compound & symmetry & system & functional & remark & result & expt. \\
\hline
orthorhombic Ba5B3O9F & No. 62 & single point on the r2SCAN geometry & an optimally tuned hybrid with spin-orbit coupling & - & calculated band gap Eg 7.13 eV & optical gap 5.42 eV (orthorhombic, Sr5(BO3)3F type, single crystal, 80 K, optical absorption) \\
face-centered cubic Au & - & - & AM05 & - & sound velocity, longitudinal 3.26 km/s; shear wave velocity 1.14 km/s; θD 149 K & longitudinal speed of sound 3.24 km/s (polycrystal, 295 K), transverse speed of sound 1200 m/s (293 K, hard-drawn), Debye temperature 165 K (low-temperature value) \\
cubic Fe3O4 & - & - & revPBE+D3 & D3 may have made this false & volume per atom 10.4 Å³ per atom & volume 10.56 Å³/atom (diffraction) \\
AlB2-type ZrB2 & No. 191 & - & BLYP & - & B0 221 GPa & bulk modulus 240.1 GPa (single crystal, 300 K, rectangular parallelepiped resonance) \\
sulvanite VCu3S4 & No. 215 & - & vdW-DF3-opt2 & - & lattice parameter along the a axis 5.355 Å & a = 5.37 Å (cubic, P-43m cell) \\
hexagonal ZnCaOS & No. 186 & - & MS2 & - & lattice parameter along the a axis 3.748 Å; c 11.317 Å & a = 3.757, c = 11.404 Å \\
orthorhombic CoB & No. 62 & - & HSE06+D3 & - & spin magnetic moment of Co 0.00 μ_B & - \\
HoNiSb & F-43m & - & optB88-vdW & - & formation enthalpy -0.93 eV/atom & - \\
carobbiite (KF) & - & - & r2SCAN0 & - & calculated lowest direct bandgap 9.49 eV & band gap 10.8 eV (rock salt, mostly low-temperature values) \\
diamond cubic Si & No. 227 & - & MS2 & - & shear modulus of a randomly oriented polycrystal 71.2 GPa; isotropic modulus of elasticity E 173 GPa; ν_iso 0.214; second-order elastic constant C11 173 GPa; second-order elastic constant C12 64.8 GPa; second-order elastic constant C13 64.8 GPa & shear modulus 66.6 GPa (isotropic aggregate from single-crystal elastic data), Young's modulus 170 GPa (single crystal, bulk value), Poisson's ratio 0.23 (substrate, approximate), C11 165.8 GPa (single crystal, 300 K), C12 63.94 GPa (cubic, single crystal, 298 K), C13 63.9 GPa (single crystal, literature standard; sample axes, axes 1 and 2 not cube axes) \\
monoclinic SrLiBO3 & No. 14 & - & vdW-DF2 & - & lattice parameter along the a axis 6.697 Å; cell length b 6.741 Å; c 7.927 Å; lattice parameter β 123.45 ° & a = 6.476, b = 6.684 Å (diffraction, on the paper's own axes) \\
tetragonal MgCa2Si2O7 & No. 113 & - & hybrid DFT (HSE06) & - & calculated band gap Eg 6.26 eV & optical gap 7.0 eV (roughly, between 10 K and room temperature, from the excitation spectra of Eu²⁺) \\
cubic Rh3Nb & No. 221 & - & r2SCAN+D4 & - & volume per atom 14.3 Å³ per atom & volume 14.43 Å³/atom (diffraction) \\
hexagonal WB4 & No. 194 & - & DFT-PBE & - & second-order elastic constant C33 970 GPa; second-order elastic constant C44 156 GPa; second-order elastic constant C66 216 GPa & - \\
chalcopyrite ZnSiAs2 & No. 122 & - & DFT (r2SCAN) & - & calculated band gap Eg 1.43 eV & band gap 1.7 eV (chalcopyrite, 298 K) \\
Bi2I4O13 & P212121 & - & rev-vdW-DF2 & - & calculated lowest direct bandgap 2.84 eV & - \\
Y2C electride & R-3m & - & HSE06+D3 & - & formation enthalpy -0.41 eV/atom & - \\
cerussite (PbCO3) & - & - & r2SCAN0 & - & formation enthalpy -1.48 eV/atom & formation enthalpy -699.1 kJ/mol (orthorhombic, 298 K) \\
auricupride (AuCu3) & - & - & DFT (LDA) & - & formation enthalpy -0.04 eV/atom & formation enthalpy -26.8 kJ/mol (L12) \\
NiSO4 & Cmcm & - & vdW-DF-cx & - & lattice parameter along the a axis 5.180 Å; cell length b 7.814 Å; c 6.232 Å & a = 5.155, b = 7.842, c = 6.338 Å (diffraction, on the paper's own axes) \\
rhombohedral LiNO3 & No. 167 & - & r2SCAN+D3 & - & volume per atom 9.3 Å³ per atom & - \\
scheelite-type ZrGeO4 & - & - & vdW-DF3-opt2 & - & B0 217 GPa & bulk modulus 238 GPa \\
gray tin (Sn) & - & - & r2SCANh & - & second-order elastic constant C33 71.6 GPa; second-order elastic constant C44 35.1 GPa; second-order elastic constant C66 35.1 GPa & C44 36.2 GPa (inelastic neutron scattering) \\
triclinic K2B4O7 & No. 2 & - & revPBE+D3 & - & lattice parameter along the a axis 6.524 Å; cell length b 9.684 Å; c 10.491 Å; unit-cell parameter α 89.41 °; lattice parameter β 77.06 °; γ 78.81 ° & - \\
orthorhombic MnGdO3 & - & - & vdW-DF3-opt2 & - & lattice parameter along the a axis 5.648 Å; cell length b 7.582 Å; c 5.306 Å & a = 5.318, b = 5.866, c = 7.431 Å (orthorhombic distorted perovskite (Pbnm), single crystal, Pbnm setting, on the paper's own axes) \\
Co3Al2Si3O12 & Ia-3d & - & revTPSS & - & B0 180 GPa & - \\
orthorhombic Pb4V2O21Se6 & No. 43 & single point on the r2SCAN geometry & B3LYP & - & calculated band gap Eg 3.92 eV & - \\
Na2WO4 & Fd-3m & - & RPBE & - & calculated band gap Eg 4.98 eV & - \\
Pb7Bi4Se13 & C2/m & - & HSEsol & - & calculated band gap Eg 0.85 eV & optical gap 0.23 eV (at an unstated temperature, by diffuse reflectance) \\
matlockite-type BiOI & - & - & r2SCAN+D3 & - & highest zone-center phonon frequency with LO-TO splitting 498 cm-1 & - \\
orthorhombic InI & No. 63 & geometry from r2SCAN plus rVV10 nonlocal correlation & QSGW with the vertex & - & calculated lowest direct bandgap 2.17 eV & - \\
CuV2S4 & Fd-3m & - & DFT-PBE & in its own antiferromagnetic order & magnetic moment 0.00 μB per atom & - \\